DFT-PBEsol gives AgVTe2 (R-3m) (on the lattice of AgSbTe2) a ħω_p,c of 1.822 eV, a direction-averaged ρλ of 24.64 10⁻¹⁶ Ω m², an ab-plane ρ × λ of 20.66 10⁻¹⁶ Ω m² and a ρ_0 × λ (∥ c) of 40.15 10⁻¹⁶ Ω m². Experiment gives FeSe (P4/nmm) a plasma energy of 1.36 eV (film, in the basal plane, 300 K, infrared conductivity). rev-vdW-DF2 predicts that FeSe (P6_3/mmc) has a ħω_p,c of 5.552 eV, a direction-averaged ρλ of 8.830 10⁻¹⁶ Ω m², an ab-plane ρ × λ of 10.20 10⁻¹⁶ Ω m² and a ρ_0 × λ (∥ c) of 6.960 10⁻¹⁶ Ω m². DFT-PBE gives TiAgCoAl (P4mm) a ħω_p,c of 3.326 eV, a direction-averaged ρλ of 11.28 10⁻¹⁶ Ω m², an ab-plane ρ × λ of 9.265 10⁻¹⁶ Ω m² and a ρ_0 × λ (∥ c) of 19.92 10⁻¹⁶ Ω m². DFT-PBEsol predicts that IrRhNiAl3 (P4mm) (remark: doubtful) has a ħω_p,c of 4.555 eV. DFT-PBE gives PdCo (P3m1) a ħω_p,c of 4.704 eV, a direction-averaged ρλ of 7.746 10⁻¹⁶ Ω m², an ab-plane ρ × λ of 6.338 10⁻¹⁶ Ω m² and a ρ_0 × λ (∥ c) of 13.94 10⁻¹⁶ Ω m². DFT-PBE predicts that CuCo (P-6m2) (on the lattice of RhCo) has a ħω_p,c of 5.720 eV, a direction-averaged ρλ of 7.478 10⁻¹⁶ Ω m², an ab-plane ρ × λ of 6.713 10⁻¹⁶ Ω m² and a ρ_0 × λ (∥ c) of 9.681 10⁻¹⁶ Ω m². DFT-PBE gives Fe2PtPd (P4/mmm) a ħω_p,c of 5.578 eV, a direction-averaged ρλ of 8.332 10⁻¹⁶ Ω m², an ab-plane ρ × λ of 7.226 10⁻¹⁶ Ω m² and a ρ_0 × λ (∥ c) of 12.01 10⁻¹⁶ Ω m². DFT-PBEsol gives CoNiCu2 (R-3m) a ħω_p,c of 4.930 eV, a direction-averaged ρλ of 6.705 10⁻¹⁶ Ω m², an ab-plane ρ × λ of 5.652 10⁻¹⁶ Ω m² and a ρ_0 × λ (∥ c) of 10.69 10⁻¹⁶ Ω m². DFT-PBEsol predicts that PdNi2 (I4/mmm) has a ħω_p,c of 6.200 eV, a direction-averaged ρλ of 4.826 10⁻¹⁶ Ω m², an ab-plane ρ × λ of 4.553 10⁻¹⁶ Ω m² and a ρ_0 × λ (∥ c) of 5.486 10⁻¹⁶ Ω m². DFT-PBE gives TiCoAl2 (R-3m) a ħω_p,c of 4.127 eV, a direction-averaged ρλ of 8.626 10⁻¹⁶ Ω m², an ab-plane ρ × λ of 8.807 10⁻¹⁶ Ω m² and a ρ_0 × λ (∥ c) of 8.286 10⁻¹⁶ Ω m². PBE+D3(BJ) predicts that 3R-NbS2 (R3m) (remark: doubtful) has a ħω_p,c of 1.802 eV and a ρ_0 × λ (∥ c) of 76.15 10⁻¹⁶ Ω m². DFT-PBE predicts that NiFe (I4_1/amd) has a ħω_p,c of 6.053 eV, a direction-averaged ρλ of 7.700 10⁻¹⁶ Ω m², an ab-plane ρ × λ of 8.204 10⁻¹⁶ Ω m² and a ρ_0 × λ (∥ c) of 6.859 10⁻¹⁶ Ω m². DFT-PBE predicts that FePt2Ni (P4/mmm) (at 1.5 GPa) has a ħω_p,c of 5.658 eV, a direction-averaged ρλ of 8.393 10⁻¹⁶ Ω m², an ab-plane ρ × λ of 8.052 10⁻¹⁶ Ω m² and a ρ_0 × λ (∥ c) of 9.171 10⁻¹⁶ Ω m². DFT-PBEsol predicts that TaWC (P3m1) (on the lattice of TaNbC) (remark: doubtful) has a ħω_p,c of 5.944 eV. DFT-PBE predicts that Ru2PtNi (P3m1) (remark: doubtful) has a ħω_p,c of 5.344 eV. DFT-PBE gives CoPtCu (I4mm) a ħω_p,c of 5.592 eV, a direction-averaged ρλ of 7.526 10⁻¹⁶ Ω m², an ab-plane ρ × λ of 6.722 10⁻¹⁶ Ω m² and a ρ_0 × λ (∥ c) of 9.893 10⁻¹⁶ Ω m². DFT-PBEsol predicts that NiPd (P-6m2) (on the lattice of NiCu) has a ħω_p,c of 7.008 eV, a direction-averaged ρλ of 4.308 10⁻¹⁶ Ω m², an ab-plane ρ × λ of 4.315 10⁻¹⁶ Ω m² and a ρ_0 × λ (∥ c) of 4.295 10⁻¹⁶ Ω m². DFT-PBE predicts that Ni3Fe (P-6m2) has a ħω_p,c of 4.755 eV, a direction-averaged ρλ of 6.822 10⁻¹⁶ Ω m², an ab-plane ρ × λ of 5.688 10⁻¹⁶ Ω m² and a ρ_0 × λ (∥ c) of 11.34 10⁻¹⁶ Ω m². DFT-PBEsol gives CoPtNi (P3m1) a ħω_p,c of 5.438 eV, a direction-averaged ρλ of 5.926 10⁻¹⁶ Ω m², an ab-plane ρ × λ of 4.995 10⁻¹⁶ Ω m² and a ρ_0 × λ (∥ c) of 9.453 10⁻¹⁶ Ω m². DFT-PBE predicts that PtNi (P4/nmm) has a ħω_p,c of 5.511 eV, a direction-averaged ρλ of 6.065 10⁻¹⁶ Ω m², an ab-plane ρ × λ of 5.644 10⁻¹⁶ Ω m² and a ρ_0 × λ (∥ c) of 7.129 10⁻¹⁶ Ω m². DFT-PBEsol predicts that TaNb2CN2 (P-6m2) (remark: doubtful) has a ħω_p,c of 1.845 eV. DFT-PBE predicts that Co2PtPd (I4/mmm) has a ħω_p,c of 6.058 eV, a direction-averaged ρλ of 6.882 10⁻¹⁶ Ω m², an ab-plane ρ × λ of 6.734 10⁻¹⁶ Ω m² and a ρ_0 × λ (∥ c) of 7.200 10⁻¹⁶ Ω m². DFT-PBE gives TiAgAl2 (P3m1) (on the lattice of TiNiAl2) (remark: doubtful) a ħω_p,c of 3.810 eV. DFT-PBEsol predicts that VNbC (P3m1) (remark: doubtful) has a ħω_p,c of 2.893 eV.